DFT results

We ran GGA-PBEsol on Sc₂AsTe [#166] (+1% uniaxial strain along [11-20]) and found that its volume per atom is 22.2 Å^3/atom.

When Ca₃SiO [#62] (-2.25% uniaxial strain along [100]) is calculated with MACE-MPA-0 (machine-learned potential), the volume per atom is 21.3 Å^3/atom. In the lab, unstrained Ca3SiO (Pnma) shows a volume of 20.98 Å³/atom (diffraction).

We ran PET-OMat-S (machine-learned potential) on In₆AsSb₅ [#47] and found that its volume per atom is 27.1 Å^3/atom.

We ran GGA-PBEsol on SbTeSe₃ [#11] (at 3 GPa) (remark: doubtful: the cell's symmetry or starting geometry may have kept it from a lower structure) and found that its volume per atom is 25.9 Å^3/atom.

When BaPt2P [I41/amd] (+4.5% biaxial strain in the (110) plane) is calculated with HSE, the volume per atom is 26.9 Å^3/atom.

We ran r²SCAN+D3(BJ) on C₂HCl₅ [#62] (at 2 GPa) and found that its volume per atom is 18.6 Å^3/atom.

We ran r²SCAN+D3(BJ) on SnZr2S3Se3 [R3] and found that its volume per atom is 24.6 Å^3/atom.

We ran DFT-LDA on the Cu-Ga compound Cu₃Ga [#225] and found that its volume per atom is 11.7 Å^3/atom.

When CaZrSO₆ [#149] is calculated with r²SCAN, the volume per atom is 12.1 Å^3/atom.

We ran GGA-PBEsol on Al₂B₅N₄P₃ [#44] and found that its volume per atom is 9.5 Å^3/atom.

When indium gallium nitride (In₃GaN₄) [#166] is calculated with PET-OMat-S+D3(BJ) (machine-learned potential), the volume per atom is 11.9 Å^3/atom.

We ran GGA-PBEsol on Mg₂CdS₂Te [#36] and found that its volume per atom is 26.1 Å^3/atom.